Simulation summary

| Compound | Space group | Method | Volume [Å³/atom] | lab value |
|---|---|---|---|---|
| tetragonal ZrOS | P4/nmm, no. 129 | r2SCAN | 13.8 | ZrOS (P213): volume = 15.40 Å³/atom (diffraction) |
| Ca6N2SbAs | Fm-3m, no. 225 | r2SCAN | 22.2 | - |
| Ru2P | Fm-3m | MACE-MPA-0 (machine-learned potential) | 14.3 | Ru2P (Pnma): volume = 13.09 Å³/atom (diffraction) |
| ordered ZnS0.5Se0.5 | Pmc21, no. 26 | Stillinger-Weber (force field) | 21.5 | - |
| PbTiO3 | R3m, no. 160 | MACE-MPA-0 (machine-learned potential) | 13.0 | PbTiO3 (P4mm): volume = 12.66 Å³/atom (90 K, diffraction) |
| Pt2Al3 | P-3m1, no. 164 | MEAM (force field) | 16.2 | - |
| NaLiH4N2 | Fdd2 | r2SCAN | 9.3 | - |
| ScGe2SbSe5 | P3m1 | rev-vdW-DF2 | 24.1 | - |